Computed values

Task: estimate the SevenNet-l3i5 (machine-learned potential) result for GaCdNiCo<sub>2</sub>CuFe<sub>2</sub> in Pmm2, #25 (1 + 1 superlattice).
Answer: K<sub>0</sub> 153 GPa

Task: estimate the SOGGA result for iridium germanide (IrGe) in P6<sub>3</sub>/mmc, #194.
Answer: K<sub>0</sub> 217 GPa

Q: What does PBEsol give for the Ta-Nb-Pd compound TaNbPd<sub>2</sub> in Pmma, #51 (1 + 1 superlattice)?
A: The K<sub>0</sub> is 217 GPa.

Task: estimate the PBEsol result for Ir4In3Pb3 in P2/c (2 + 2 superlattice).
Answer: K<sub>0</sub> 132 GPa

Q: What does MACE-MPA-0 (machine-learned potential) give for LaFeAl3 in Pm-3m?
A: The K<sub>0</sub> is 79 GPa.

Task: estimate the PET-OMat-S+D3(BJ) (machine-learned potential) result for beryllium aluminum telluride (BeAl<sub>2</sub>Te<sub>4</sub>) in I-4, #82.
Answer: K<sub>0</sub> 40 GPa

Experiment gives PdTe2 (P-3m1) a bulk modulus of 62.9 GPa (trigonal layered CdI2-type, powder, 300 K, high-pressure XRD).
Task: estimate the HSE06+D3(BJ) result for merenskyite (palladium ditelluride).
Answer: K<sub>0</sub> 82 GPa

Task: estimate the MACE-MPA-0 (machine-learned potential) result for the Sr-Mg-Co-Ga compound SrMgCoGa<sub>2</sub> in P4/mmm, #123.
Answer: K<sub>0</sub> 55 GPa